With DFT (PBEsol), we obtain for GeAs4S7 (P-3m1) a calculated direct band gap of 0.639 eV.
Calculations on Sn4H8N2S2 (C2/c) (-2% biaxial strain in the (001) plane) with HSE06 hybrid DFT yield a calculated direct band gap of 2.728 eV.
Calculations on stannite-type SnHgCu2S4 with N12-SX yield a calculated direct band gap of 0.739 eV. Experiment gives it a band gap of 0.9 eV (powder, diffuse reflectance).
Calculations on Al3P2As (P3m1) with DFT-LDA yield a calculated direct band gap of 2.382 eV.
Calculations on Be2Si2P3Sb (C2) with sX-LDA yield a calculated direct band gap of 1.115 eV and a harmonic average of the effective mass of holes over crystal directions of 0.307 m_0.
With HSE06 hybrid DFT, we obtain for LaBaNSe (Pca2_1) a calculated direct band gap of 2.184 eV.
With PBEsol0, we obtain for Ga2F3 (C2/m) a calculated direct band gap of 4.390 eV.
Calculations on Y3AlTe6 (R-3) (at 2 GPa) with MS1 yield a calculated direct band gap of 1.353 eV.
Calculations on Pb2SnZnS4 (Pm) with HSE06 hybrid DFT yield a calculated direct band gap of 2.466 eV and a harmonic average of the effective mass of holes over crystal directions of 0.639 m_0.
With B1WC, we obtain for Sn2HfSSe5 (P3m1) a calculated direct band gap of 1.830 eV.
Calculations on Mg3ZnCd2S4Se2 (P1) with r2SCAN meta-GGA yield a calculated direct band gap of 2.671 eV.
With DD-PBE0, we obtain for TaNa2CsSe4 (I-42m) (cell parameters taken from CsNa2VSe4) a calculated direct band gap of 3.399 eV.
With MS-PBEl, we obtain for Ga5InP2As4 (Pm) a calculated direct band gap of 0.726 eV.
With DFT (PBEsol), we obtain for Pb5MgSe6 (C2/m) a calculated direct band gap of 0.764 eV.
Calculations on PbGe3SSe3 (Cm) (uniaxially strained by -0.75% along [010]) with DFT (PBEsol) (remark: doubtful: the gap is so narrow that the bands may be crossed or inverted) yield a calculated direct band gap of 0.233 eV.
With HSE06+D3, we obtain for Al2Si4S11 (P-1) a calculated direct band gap of 3.090 eV and a harmonic average of the effective mass of holes over crystal directions of 1.687 m_0.